Computed values

Sc3AlN (Pm-3m), on the lattice of Sc3InN by DFT (PBEsol) -> DOS at the Fermi level 0.490 states/eV per atom, Voigt–Reuss–Hill shear modulus 85.17 GPa, Young's modulus (Voigt–Reuss–Hill average) 200.4 GPa, second-order elastic constant C11 218.0 GPa, second-order elastic constant C12 45.71 GPa, second-order elastic constant C44 84.51 GPa; vs measured: unstrained Sc3AlN (cubic, Pm-3m): Young's modulus = 249 GPa
hexagonal silicon carbide (SiC) (P6₃/mmc) by GFN1-xTB (tight binding) -> energy relative to the P3m1 phase 851.3 meV per atom
orthorhombic Pt-Ag-Pb compound PtAgPb (Imma) by PET-OMAD-S (machine-learned potential) (remark: doubtful: it relaxed to a cell whose proportions differ from the given one's by over 8%) -> lowest zone-center optical phonon frequency (negative if imaginary) -50.52 cm⁻¹
orthorhombic Ni-Ag-Cu-Pd compound Ni₂AgCuPd₂ (Amm2) by DFT (PBEsol) -> E_form 0.4 eV atom⁻¹
ilmenite-type LiAsO3 (R-3), +1.6% biaxial strain in the (0001) plane, other dimensions held by HSE06@PBE -> calculated minimum direct band gap 5.197 eV
ScBN2 (P-6m2) by DFT-LDA (remark: without LO-TO splitting) -> ω_max(Γ) 986 cm⁻¹
orthorhombic GaSc₂As₃ (gallium scandium arsenide) (Cmcm), at a pressure of 6 GPa by DFT (PBE) -> cell parameter a 4.193 angstrom, lattice parameter b 24.17 angstrom, cell parameter along the c axis 5.392 angstrom, mass density 4.672 g/cm³, average nearest-neighbor distance 2.529 angstrom, avg. NN distance at the Sc site (5 neighbors) 2.641 angstrom
Al3PAs2 (Imm2) by PET-OMat-S (machine-learned potential) -> Voigt–Reuss–Hill shear modulus 41.38 GPa, Young's modulus (Voigt–Reuss–Hill average) 104.1 GPa, VRH Poisson's ratio 0.258, Vickers hardness (empirical model) 6.249 GPa, longitudinal wave speed cL in a polycrystal 6.293 km/s, aggregate shear-wave velocity VS 3.593 km/s
tetragonal Ru-Ni-Pt compound RuNiPt₂ (P4/mmm) by LAK -> D(E) averaged from about 0.2 eV below to about 0.2 eV above EF 1.481 states/eV per atom, Fermi-surface average of vF 3.128 10⁵ m/s
naquite (iron monosilicide), uniaxial [111] strain of -1.5% by DFT (PBEsol) -> ΔE vs. the undeformed cell 3.157 meV per atom, tension-positive uniaxial stress -6.241 GPa
cubic HfO2 (Fm-3m) by MS2 -> electron effective mass m* 0.84 m_0
monoclinic HfTi₂VO₈ (hafnium titanium vanadium oxide) (Cm) by r2SCAN meta-GGA -> net spin moment 0.1 Bohr magnetons per atom
BaTaO3 (Pm-3m) by DFT (PBE) -> D(E) averaged from about 0.2 eV below to about 0.2 eV above EF 0.235 states/eV per atom, Voigt–Reuss–Hill shear modulus 96.75 GPa, Young's modulus (Voigt–Reuss–Hill average) 245.7 GPa, second-order elastic constant C11 336.8 GPa, second-order elastic constant C12 98.17 GPa, second-order elastic constant C44 84.06 GPa
monoclinic TaNbP₂ (tantalum niobium phosphide) (Pm) by DFT (PBEsol) -> average volume per atom 18 Å³/atom
orthorhombic ScSbO₄ (Cmmm), +1.8% [001]/[010] shear strain by PET-OMat-S (machine-learned potential) -> ΔE vs. the undeformed cell 0.905 meV per atom, shear component of the stress tensor 1.311 GPa
tetragonal Ba₂ZrPbO₆ (barium zirconium lead oxide) (P4/mmm), uniaxial [001] strain of -1.5% by GLLB-SC -> electron effective mass m* 0.27 m_0
orthorhombic W₃GeSi₅ (Imm2) by DFT (PBE) -> cell parameter a 3.251 angstrom, lattice parameter b 9.762 angstrom, cell parameter along the c axis 7.937 angstrom, mass density 10.08 g/cm³, average nearest-neighbor distance 2.607 angstrom, shortest Ge nearest-neighbour distance 2.652 angstrom
rhombohedral TiSiC₂ (R3m), uniaxially strained by +1.6% along [0001], zero transverse strain by r2SCAN+D3(BJ)-ATM -> ΔE vs. the undeformed cell 3.573 meV per atom, tension-positive uniaxial stress 6.084 GPa
tetragonal TiVO₄ (titanium vanadium oxide) (I4̄m2) by RPBE -> D(E) averaged from about 0.2 eV below to about 0.2 eV above EF 0.552 states/eV per atom, largest atomic spin magnetic moment 0.807 μ_B
rosiaite (lead metaantimonate) by r2SCAN0 -> calculated minimum direct band gap 4.677 eV
tetragonal WTiO₄ (tungsten titanium oxide) (I4̄m2), +3% (001) biaxial strain by r2SCAN meta-GGA -> average volume per atom 12 Å³/atom
β-silicon nitride (P6₃/m), +4.5% [0001]/[112̄0] shear strain by RPBE -> ΔE vs. the undeformed cell 6.720 meV per atom, shear component of the stress tensor 4.424 GPa
rhombohedral InAl₄P₅ (indium aluminum phosphide) (R3m), uniaxial [0001] strain of -1% by GFN1-xTB (tight binding) -> ΔE vs. the undeformed cell 0.794 meV per atom, tension-positive uniaxial stress -1.126 GPa
trigonal BiScAlN₃ (bismuth scandium aluminum nitride) (P3m1) by DFT (PBE) (remark: doubtful: it includes the strain energy of another functional's geometry) -> E_form -0.5 eV atom⁻¹
HfSSe (P3m1), +2% biaxial strain in the (0001) plane by PBE+D3(BJ) -> cell parameter a 3.729 angstrom, cell parameter along the c axis 5.875 angstrom, mass density 6.795 g/cm³, average nearest-neighbor distance 2.594 angstrom, shortest Hf nearest-neighbour distance 2.549 angstrom, longest Hf–neighbour distance in the first coordination sphere 2.684 angstrom
rock salt lithium chloride, +0.8% (110) biaxial strain by DFT (PBEsol) -> ΔE vs. the undeformed cell 0.358 meV per atom, average of the two in-plane principal stresses (tension taken as positive) 0.594 GPa
rhombohedral InGaAl₂O₆ (indium gallium aluminum oxide) (R3), at a pressure of 4 GPa by DFT (PBEsol) -> calculated E_gap 3.3 eV
rhombohedral In-Ga-Bi compound In₄GaBi₅ (R3m) by PET-MAD-S 1.6 (machine-learned potential) -> Voigt–Reuss–Hill shear modulus 17.73 GPa, Young's modulus (Voigt–Reuss–Hill average) 45.60 GPa, second-order elastic constant C11 63.32 GPa, second-order elastic constant C12 23.67 GPa, second-order elastic constant C13 19.52 GPa, second-order elastic constant C33 67.18 GPa
MnCdTe2 (R3m), spins alternating (10-10) planes by mBJ -> calculated E_gap 1.6 eV; vs measured: MnCdTe2 (alloy, F-43m): band gap = 2.1 eV (293 K, optical absorption edge)
hexagonal Mn-Sn compound Mn₃Sn (P6₃/mmc), +0.5% (0001) biaxial strain by DFT (PBEsol) -> largest atomic spin magnetic moment 1.663 μ_B, ΔE vs. the undeformed cell 0.650 meV per atom, average of the two in-plane principal stresses (tension taken as positive) 1.715 GPa; vs measured: unstrained Mn3Sn (P63/mmc): ordered moment = 3 μB (for Mn, by neutron diffraction)
fluorite-type Al₂Cu, -3% (001) biaxial strain by PET-OMat-S (machine-learned potential) (remark: without LO-TO splitting) -> ω_max(Γ) 316 cm⁻¹
Si2CGe (P3m1), +1% biaxial strain in the (0001) plane by GFN1-xTB (tight binding) -> D(E) averaged from about 0.4 eV below to about 0.4 eV above EF 0.089 states/eV per atom